Calculated properties

Within HSE06, WIr [Cmmm, orthorhombic] (sheared by +3% between the [001] and [100] axes) is found to have a near-Fermi-level density of states (DOS, window half-width ≈ 0.2 eV) of 0.533 states/eV per atom, a mean Fermi velocity ⟨vF⟩ of 4.843 10⁵ m/s, a strain-induced change in total energy of 8.104 meV/atom and a shear stress of 5.819 GPa.
cubic Laves phase ZrCo2 (+1.5% biaxial strain parallel to (001), zero out-of-plane strain) was studied in LDA, where its near-Fermi-level density of states (DOS, window half-width ≈ 0.2 eV) equals 1.323 states/eV per atom.
Pd2B [Pnnm, orthorhombic] was studied in GAM, where its near-Fermi-level density of states (DOS, window half-width ≈ 0.2 eV) equals 0.279 states/eV per atom.
L21 NbCo2Al (-0.5% uniaxial strain parallel to [001]) was studied in vdW-DF2, where its near-Fermi-level density of states (DOS, window half-width ≈ 0.2 eV) equals 0.295 states/eV per atom, its mean Fermi velocity ⟨vF⟩ equals 3.522 10⁵ m/s, its spin polarisation of the electronic states near the Fermi level equals 88.49 %, its largest atomic spin magnetic moment equals 1.018 Bohr magnetons, its strain-induced change in total energy equals 0.193 meV/atom and its applied uniaxial stress (σ > 0 for tension) equals -0.820 GPa. Experiment gives unstrained NbCo2Al (Fm-3m) an ordered moment of 0.67 μB (for Co).
Within LDA, V7Ir [I4/mmm, tetragonal] is found to have a near-Fermi-level density of states (DOS, window half-width ≈ 0.2 eV) of 0.824 states/eV per atom.
Within r²SCAN, PtNi7 [Cmmm, orthorhombic] (+2.4% equibiaxial strain in (001)) is found to have a near-Fermi-level density of states (DOS, window half-width ≈ 0.2 eV) of 1.262 states/eV per atom, a spin polarisation of the electronic states near the Fermi level of -78.93 % and a largest atomic spin magnetic moment of 0.788 Bohr magnetons.
Pt2Cu3Ga2 [R3m, rhombohedral] was studied in PBEsol, where its near-Fermi-level density of states (DOS, window half-width ≈ 0.2 eV) equals 0.404 states/eV per atom.
ZrNi2In5 [I4/mmm] was studied in PBEsol, where its near-Fermi-level density of states (DOS, window half-width ≈ 0.2 eV) equals 0.368 states/eV per atom.
Li3Ga [Fm-3m, cubic] was studied in LAK, where its near-Fermi-level density of states (DOS, window half-width ≈ 0.2 eV) equals 0.364 states/eV per atom and its mean Fermi velocity ⟨vF⟩ equals 8.848 10⁵ m/s.
NaUO4 [R-3m] (+3.6% biaxial strain in the (0001) plane) was studied in HSE06, where its near-Fermi-level density of states (DOS, window half-width ≈ 0.2 eV) equals 0.183 states/eV per atom, its strain-induced change in total energy equals 28.31 meV/atom and its average in-plane stress (tensile positive) equals 8.812 GPa.
Within HSE12s, MgAg5Al4 [P4/mmm, tetragonal] is found to have a near-Fermi-level density of states (DOS, window half-width ≈ 0.2 eV) of 0.202 states/eV per atom.
Within HSE06, InGaP2 [Cmmm] is found to have a near-Fermi-level density of states (DOS, window half-width ≈ 0.2 eV) of 0.310 states/eV per atom.